DFT results

According to PBEsol, Ta2VC3 (Immm) (+2.4% biaxial strain in the (100) plane) has an average DOS within approximately ±0.2 eV of the Fermi level of 0.447 states/eV per atom, an energy relative to the unstrained structure of 23.51 meV atom⁻¹ and a direction-averaged in-plane stress σ_ip (positive for tension) of 15.24 GPa.
At the PBEsol level, ErGa2 (P6/mmm) (+1% biaxial strain in the (10-10) plane) shows an average DOS within approximately ±0.2 eV of the Fermi level of 1.863 states/eV per atom, an average band velocity magnitude at E_F of 1.631 10⁵ m/s, a spin polarization near E_F of -74.33 %, a highest spin moment of any atom of 2.481 Bohr magnetons, an energy relative to the unstrained structure of 1.691 meV atom⁻¹ and a direction-averaged in-plane stress σ_ip (positive for tension) of 1.389 GPa.
According to PBE, chromium(III) nitride (CrN) (P-6m2) (on the lattice of MoN) has an average DOS within approximately ±0.2 eV of the Fermi level of 0.953 states/eV per atom, an average band velocity magnitude at E_F of 2.289 10⁵ m/s, a spin polarization near E_F of 40.76 % and a highest spin moment of any atom of 0.808 Bohr magnetons. Experiment gives unstrained CrN (orthorhombic, Pnma) an ordered moment of 2.4 μB (for Cr).
According to PBEsol, SnSi2 (P-3m1) (on the lattice of GeSi2) has an average DOS within approximately ±0.2 eV of the Fermi level of 0.245 states/eV per atom.
According to SCAN, RuCo2Cu (Imm2) has an average DOS within approximately ±0.2 eV of the Fermi level of 0.747 states/eV per atom, an average band velocity magnitude at E_F of 3.049 10⁵ m/s, a spin polarization near E_F of -49.65 % and a highest spin moment of any atom of 1.884 Bohr magnetons.
At the PW91 level, iron monoxide (FeO) (Fm-3m) (+0.5% biaxial strain in the (001) plane) shows an average DOS within approximately ±0.2 eV of the Fermi level of 0.624 states/eV per atom, an average band velocity magnitude at E_F of 3.225 10⁵ m/s, a spin polarization near E_F of -99.90 % and a highest spin moment of any atom of 3.642 Bohr magnetons. When FeO (Fm-3m) is measured, the ordered moment is 4.03 μB (for Fe, for the composition Fe₀.₉₉O, at 8 K, by neutron diffraction, on a powder).
According to r2SCAN, TaNbC2 (R-3m) (+2.25% uniaxial strain along [0001]) has an average DOS within approximately ±0.2 eV of the Fermi level of 0.330 states/eV per atom, an average band velocity magnitude at E_F of 7.676 10⁵ m/s, an energy relative to the unstrained structure of 8.029 meV atom⁻¹ and a stress along the uniaxial loading direction (positive for tension) of 10.34 GPa.
According to LDA, CaZrPd4Bi2 (R-3m) (+1.5% biaxial strain in the (0001) plane) has an average DOS within approximately ±0.2 eV of the Fermi level of 0.270 states/eV per atom.
According to PBE, SnGe (I-4m2) has an average DOS within approximately ±0.2 eV of the Fermi level of 0.456 states/eV per atom and an average band velocity magnitude at E_F of 12.15 10⁵ m/s.
According to PBE+D3(BJ), CdIn2GeO6 (P-6m2) (at 5 GPa) has an average DOS within approximately ±0.2 eV of the Fermi level of 0.086 states/eV per atom.
At the PBE level, Ta2AsP (Imm2) shows an average DOS within approximately ±0.2 eV of the Fermi level of 0.139 states/eV per atom.
At the PBE level, HfTaSi4 (F222) shows an average DOS within approximately ±0.2 eV of the Fermi level of 0.233 states/eV per atom.
According to PBEsol, Nb2Mo4IrPt (Pm) (+0.8% uniaxial strain along [010]) has an average DOS within approximately ±0.2 eV of the Fermi level of 1.125 states/eV per atom.
At the r2SCAN level, Sn7C (P-43m) (-4.5% biaxial strain in the (001) plane) shows an average DOS within approximately ±0.2 eV of the Fermi level of 0.280 states/eV per atom, an energy relative to the unstrained structure of 25.90 meV atom⁻¹ and a direction-averaged in-plane stress σ_ip (positive for tension) of -3.251 GPa.
According to PBEsol, ditantalum silicide (Ta2Si) (I4/mcm) has an average DOS within approximately ±0.2 eV of the Fermi level of 0.557 states/eV per atom, a direction-averaged ω_p of 3.372 eV, a Drude plasma frequency for light polarized in the basal plane of 3.088 eV, a c-axis unscreened plasma energy of 3.879 eV, a ⟨ρλ⟩ (orientational average) of 18.28 10⁻¹⁶ Ω m² and a resistivity–mean free path product in the basal plane of 19.79 10⁻¹⁶ Ω m².
According to PBE, HfTiMo2C4 (C2/m) (-1% uniaxial strain along [010]) has an average DOS within approximately ±0.2 eV of the Fermi level of 0.315 states/eV per atom, an energy relative to the unstrained structure of 1.535 meV atom⁻¹ and a stress along the uniaxial loading direction (positive for tension) of -4.781 GPa.
According to LDA, GeSi3C3Sn (P3m1) (+2.4% biaxial strain in the (11-20) plane) has an average DOS within approximately ±0.2 eV of the Fermi level of 0.144 states/eV per atom, an energy relative to the unstrained structure of 16.36 meV atom⁻¹ and a direction-averaged in-plane stress σ_ip (positive for tension) of 7.833 GPa.
According to PBEsol, fcc elemental thallium (+1.5% shear strain between [001] and [110]) has an average DOS within approximately ±0.2 eV of the Fermi level of 0.526 states/eV per atom, an average band velocity magnitude at E_F of 11.82 10⁵ m/s, an energy relative to the unstrained structure of 0.311 meV atom⁻¹ and a shear component of the stress tensor of 0.133 GPa.
At the r2SCAN level, ZrReS4 (P-6m2) (on the lattice of MoReS4) shows an average DOS within approximately ±0.2 eV of the Fermi level of 0.784 states/eV per atom.
At the GFN1-xTB (tight binding) level, SnGe9 (Imm2) (+0.75% uniaxial strain along [100]) shows an average DOS within approximately ±0.2 eV of the Fermi level of 0.030 states/eV per atom, an energy relative to the unstrained structure of 0.375 meV atom⁻¹ and a stress along the uniaxial loading direction (positive for tension) of 0.552 GPa.
According to r2SCAN, a 2D sheet of SnSSe (on the lattice of WSSe) has an average DOS within approximately ±0.2 eV of the Fermi level of 0.485 states/eV per atom.
According to LDA, nickel monosilicide (NiSi) (Pmmn) (+3.6% uniaxial strain along [010], other dimensions held) has an average DOS within approximately ±0.2 eV of the Fermi level of 0.275 states/eV per atom, an average band velocity magnitude at E_F of 5.737 10⁵ m/s, an energy relative to the unstrained structure of 12.04 meV atom⁻¹ and a stress along the uniaxial loading direction (positive for tension) of 9.208 GPa.
At the r2SCAN+rVV10 level, AlBNAs (P3m1) shows an average DOS within approximately ±0.2 eV of the Fermi level of 0.102 states/eV per atom.
At the PBEsol level, AgCu3Au2Sn2 (Amm2) (on the lattice of AgCu3Ni2Sn2) shows an average DOS within approximately ±0.2 eV of the Fermi level of 0.251 states/eV per atom.
At the PBE+D3(BJ) level, MoReS2Se2 (P3m1) shows an average DOS within approximately ±0.2 eV of the Fermi level of 0.483 states/eV per atom.
According to WC, Cu3Co (Imm2) has an average DOS within approximately ±0.2 eV of the Fermi level of 0.809 states/eV per atom, an average band velocity magnitude at E_F of 2.995 10⁵ m/s, a spin polarization near E_F of -51.25 % and a highest spin moment of any atom of 1.381 Bohr magnetons.
According to LDA, ThCr2Si2-type SrCo2P2 (I4/mmm) has an average DOS within approximately ±0.2 eV of the Fermi level of 0.829 states/eV per atom and a highest spin moment of any atom of 0.001 Bohr magnetons.
At the PBEsol level, Sn3C2Ge (P3m1) shows an average DOS within approximately ±0.2 eV of the Fermi level of 0.241 states/eV per atom.
At the RPBE level, bcc elemental iron (Im-3m) shows an average DOS within approximately ±0.2 eV of the Fermi level of 0.992 states/eV per atom, an average band velocity magnitude at E_F of 3.781 10⁵ m/s, a spin polarization near E_F of 42.32 %, an arithmetic mean of the Voigt and Reuss shear moduli of 69.78 GPa, an isotropic Young's modulus in the Voigt–Reuss–Hill (VRH) scheme of 184.3 GPa and a C11 of 244.7 GPa. Experimentally, Fe (Im-3m) has a shear modulus of 82 GPa (α, 293 K), a Young's modulus of 200 GPa (α) and a C11 of 241 GPa (α, 298 K).
At the PBE level, Cu6AlGe (Pmm2) shows an average DOS within approximately ±0.2 eV of the Fermi level of 0.276 states/eV per atom.
At the PBE level, VHfCN (P4/mmm) (-2% biaxial strain in the (001) plane) shows an average DOS within approximately ±0.2 eV of the Fermi level of 0.610 states/eV per atom and a direction-averaged in-plane stress σ_ip (positive for tension) of -13.45 GPa.
According to PBE, NbPtS4 (P2/m) (at 0.5 GPa) has an average DOS within approximately ±0.2 eV of the Fermi level of 0.619 states/eV per atom.